Simulation summary

At the r²SCAN+rVV10 level, Cs2PtIn4 (space group I4/mmm) shows a mean atomic volume of 42.1 Å^3/atom.

According to DFT (r2SCAN), CsNbTeO6 (space group #74) has a mean atomic volume of 15.3 Å^3/atom.

According to r²SCAN+rVV10, Cd6SnSe8 (space group #216) has a mean atomic volume of 28.3 Å^3/atom.

According to DFT (r2SCAN), Ce6VO12 (space group R-3) has a mean atomic volume of 14.6 Å^3/atom.

According to DFT (r2SCAN), Ag13Ta12N11 (space group #187) has a mean atomic volume of 13.4 Å^3/atom.

According to r²SCAN+U, AcRuO3 (space group #62) has a mean atomic volume of 13.3 Å^3/atom.

At the DFT (r2SCAN) level, LiPd2Al (space group #225) shows a mean atomic volume of 13.4 Å^3/atom.

At the hybrid DFT (HSE06) level, Li5CuS3 (space group I-4m2) shows a mean atomic volume of 14.9 Å^3/atom.

According to DFT (r2SCAN), K2MgGe (space group Cmcm) has a mean atomic volume of 34.8 Å^3/atom.

At the DFT-PBEsol level, BaLaNi4In4 (space group #10) shows a mean atomic volume of 20.9 Å^3/atom.

According to DFT (r2SCAN), LaLuO3 (lanthanum lutetium oxide) (space group #161) has a mean atomic volume of 15.0 Å^3/atom.

Measurements on Zn2GeO4 (R-3) find a volume of 13.41 Å³/atom (diffraction). According to r²SCAN+rVV10, Zn2GeO4 (zinc germanate) (space group #91) has a mean atomic volume of 10.3 Å^3/atom.

In the lab, HfSiO4 (I41/amd) shows a volume of 10.73 Å³/atom (diffraction). At the HSEsol level, scheelite-type HfSiO4 (space group I41/a) shows a mean atomic volume of 9.5 Å^3/atom.

At the r²SCAN+U level, LaY8Mn7O24 (space group #2) shows a mean atomic volume of 11.9 Å^3/atom.

According to DFT (r2SCAN), TlTa7O19 (space group #188) has a mean atomic volume of 12.4 Å^3/atom.

At the DFT (r2SCAN) level, LaSc2O4 (space group Cmcm) shows a mean atomic volume of 12.7 Å^3/atom.

According to DFT (r2SCAN), Y3ReC6 (space group #176) has a mean atomic volume of 16.3 Å^3/atom.

In the lab, GeS2 (I-42d) shows a volume of 22.88 Å³/atom (diffraction). At the r²SCAN+rVV10 level, germanium disulfide-II shows a mean atomic volume of 23.3 Å^3/atom.

According to r²SCAN+rVV10, Bi3Al5O12 (space group #230) has a mean atomic volume of 11.5 Å^3/atom.

At the DFT (r2SCAN) level, ReIrAl3 (space group #123) shows a mean atomic volume of 13.9 Å^3/atom.

At the r²SCAN+rVV10 level, RbKCuP (space group #62) shows a mean atomic volume of 28.0 Å^3/atom.

At the r²SCAN+rVV10 level, Ga4SnSb2Te (space group #121) shows a mean atomic volume of 28.9 Å^3/atom.

At the DFT (r2SCAN) level, Ta3Ag2Au2 (space group #139) shows a mean atomic volume of 17.5 Å^3/atom.

At the DFT (r2SCAN) level, Ga2CrS4 (space group #82) shows a mean atomic volume of 22.0 Å^3/atom.